rVV10 gives MnPtO₄ (space group P1̄, triclinic) a heat of formation of -1.17 eV per atom. PET-OMAD-S (machine-learned potential) gives Cd2MgSTe2 (space group Cm) an incompressibility of 43 GPa. r2SCAN+D3(BJ) gives As₄Se₅ (space group P2₁/m, monoclinic) (at a pressure of 6 GPa) a cell volume per atom of 22.9 Å^3/atom. When unstrained MoP (P-6m2) is measured, the band gap is 0 eV (a metal, no gap). mBEEF predicts that MoP (space group P-6m2) (+2.25% shear strain between [11-20] and [1-100]) has a calculated VBM–CBM gap of 0.00 eV. HISS gives Zr₃TiO (space group Pm3̄m, cubic) an incompressibility of 147 GPa. MACE-MPA-0 (machine-learned potential) predicts that ordered SrCaMgSbAs₀.₅P₀.₅ (space group Cm, monoclinic) has a Hill shear modulus of 23.43 GPa, a Young's modulus E in the Hill approximation of 58.29 GPa, a maximum zone-centre vibrational frequency of the computational cell of 269.4 cm^-1, a mixing energy relative to Sr₂Ca₂Mg₂AsP₃ and Sr₂Ca₂Mg₂Sb₃As in the Cm structure of 17.82 meV atom⁻¹, a ν (Hill average) of 0.244 and a longitudinal wave velocity of the polycrystalline aggregate of 4.278 km/s. MACE-MPA-0 (machine-learned potential) gives Pd₂In₃ (space group P3̄m1, trigonal) (uniaxially strained by +2.4% along [0001]) a cell volume per atom of 20.8 Å^3/atom. r2SCAN+D3(BJ) gives Mg₂AuGaSe₄ (space group I4̄2m, tetragonal) (remark: doubtful) an orientationally averaged effective hole mass (harmonic average) of 0.574 m_e. DFT (PBEsol) predicts that TiCo₃Al₂ (space group P4/mmm, tetragonal) has a calculated VBM–CBM gap of 0.00 eV. hybrid DFT (HSE06) predicts that ZnSnPAs (space group R3m, rhombohedral) has a cell volume per atom of 24.2 Å^3/atom. SCAN+rVV10 predicts that Cd2TeS (space group P-4m2) has a cell volume per atom of 29.5 Å^3/atom. DFT (PBEsol) predicts that ordered Cd₀.₅Zn₀.₅Se₀.₇₅Te₀.₂₅ (space group R3m, rhombohedral) (remark: without LO-TO splitting) has an ω_max(Γ) of 224 cm^-1. DFT (r2SCAN) predicts that CaCuIn₂ (space group Cmcm, orthorhombic) (at a pressure of 1 GPa) has an average DOS within approximately ±0.2 eV of the Fermi level of 0.277 states/eV per atom. hybrid DFT (HSE06) gives ordered Cs₂CdSn₀.₅Si₀.₅ (space group Amm2, orthorhombic) a calculated VBM–CBM gap of 0.62 eV. hybrid DFT (HSE06) predicts that BaAs2 (space group C2/c) has a Hill shear modulus of 6.73 GPa, a Young's modulus E in the Hill approximation of 19.12 GPa, a ν (Hill average) of 0.421, a longitudinal wave velocity of the polycrystalline aggregate of 2.985 km/s, a transverse sound velocity v_t of the polycrystalline aggregate of 1.101 km/s and a Debye temperature from elastic wave velocities of 121.6 K. In the lab, CdSnO3 (R-3) shows a band gap of 3.07 eV (ilmenite). r2SCAN0 gives rhombohedral CdSnO₃ a calculated smallest valence-to-conduction band gap at the same k-point of 3.941 eV. hybrid DFT (HSE06) gives GePb₂Te₃ (space group P3̄m1, trigonal) (at a pressure of 4 GPa) a calculated smallest valence-to-conduction band gap at the same k-point of 0.832 eV. DFT (PBEsol) predicts that Si4GeSn3 (space group Pmm2) has a transverse sound velocity v_t of the polycrystalline aggregate of 2.937 km/s and a Debye temperature from elastic wave velocities of 331.0 K. MACE-MPA-0 (machine-learned potential) gives Zr3N (space group P6322) a frequency of the lowest Γ-point optical mode (negative values denote imaginary frequencies) of 94.38 cm^-1. DFT (PBEsol) predicts that CdGa2O4 (space group P-42m) has an incompressibility of 96 GPa. vdW-DF2 predicts that Hf₅InPt₄ (space group C2/m, monoclinic) (remark: doubtful: it includes the strain energy of another functional's geometry) has a heat of formation of -0.70 eV per atom. DFT (PBEsol) gives Ga2SiTe (space group I-42d) (+2% uniaxial strain along [001]) (remark: without LO-TO splitting) an ω_max(Γ) of 399 cm^-1. DFT (r2SCAN) predicts that Al₂TeSe₄ (space group I4/m, tetragonal) (uniaxially strained by -1% along [110]) has a lattice constant c of 6.380 Å, a mass density of 4.418 g/cm³, a mean distance to the closest neighbouring atom of 2.474 Å, a distance from tellurium to the closest atom in its first coordination shell of 2.838 Å, a longest Te bond length in the first coordination shell of 2.840 Å and a ⟨ε_⊥⟩ of 0.099 %. Experiment gives Ge (Fd-3m) a volume of 22.64 Å³/atom (298 K, diffraction). PET-OMat-S (machine-learned potential) predicts that 4H-Ge has a cell volume per atom of 24.0 Å^3/atom.